Computed values

Calculations on TeAsCl [P3m1] with MS0 yield a CBM effective mass of 0.22 m_0. Calculations on a neutral Ra vacancy in Ra2VNbO6 [Fm-3m] (30-atom cell) with r2SCAN (remark: not the ground state) yield a density of electronic states g(E) within roughly 0.4 eV on either side of the Fermi level of 0.167 states/eV per atom, an electron spin polarization in an energy window around EF of 99.94 %, a M_tot per cell of 4 μB and a largest atomic spin magnetic moment of 1.283 μB. Calculations on Co5Si3 [Cmmm, orthorhombic] with PBEsol yield an E_form of -0.58 eV per atom. Calculations on MgV2O4 [I41/amd] with OFR2 (remark: not the ground state) yield a density of electronic states g(E) within roughly 0.4 eV on either side of the Fermi level of 0.540 states/eV per atom, an electron spin polarization in an energy window around EF of 92.53 % and a largest atomic spin magnetic moment of 1.811 μB. As measured, it has an ordered moment of 0.7 μB (for V, neutron diffraction). With MACE-MPA-0+D3(BJ) (machine-learned potential), we obtain for the Te_Sb defect in ordered InP0.75Sb0.25 [Amm2, orthorhombic] (1 in every 4 substituted) a substitution energy of -0.24 eV. With PBEsol, we obtain for the Li_Au defect in YAuSi [P31m, trigonal] (1 in every 9 substituted) a substitution energy of 0.40 eV. With vdW-DF-cx, we obtain for the neutral v_Au defect (13-fold site) in Au4CuGa2 [Pbam, orthorhombic] (vs. pure elements, 28 atoms/cell) (remark: doubtful: it includes the strain energy of another functional's geometry) a formation energy E_f of 0.90 eV. Calculations on the neutral v_Zr defect in ZrMnRh2 [Fm-3m, cubic] (32-site supercell) with r2SCAN yield a density of electronic states g(E) within roughly 0.4 eV on either side of the Fermi level of 0.326 states/eV per atom, an electron spin polarization in an energy window around EF of 17.72 %, a M_tot per cell of 38.62 μB and a largest atomic spin magnetic moment of 4.178 μB. With r2SCAN, we obtain for Y4HfC3N2 [Cm, monoclinic] a volume per atom of 14.9 Å^3/atom. Calculations on Sc5CuSe8 [F-43m, cubic] with B1WC yield a theoretical energy band gap of 1.92 eV. With r2SCAN, we obtain for B13C2 [R-3m] a density of electronic states g(E) within roughly 0.4 eV on either side of the Fermi level of 0.211 states/eV per atom. With SOGGA, we obtain for RhPt3Sb8 [R-3, rhombohedral] an E_form of -0.49 eV per atom. With r2SCAN+D3(BJ)-ATM, we obtain for the S_O defect (site 2 of 8) in ordered Sr0.75Ca0.25HfO3 [Pm, monoclinic] (1 in every 24 substituted) a theoretical largest gap near EF of 4.352 eV and a theoretical energy gap between occupied and unoccupied states of 4.352 eV. Calculations on Mn substituting for Ta (site 2 of 2) in SrTa4O11 [P6322] (1 in 8) with PBEsol yield a substitution energy of 6.24 eV. Calculations on TiCo2NiSi2 [P2_1/m, monoclinic] with MACE-MPA-0 (machine-learned potential) yield an E_form of -0.66 eV per atom. Calculations on a neutral Cl vacancy in K2SCl6 [Fm-3m] (36-atom cell, from the pure elements) with PBEsol yield a formation energy E_f of 1.20 eV.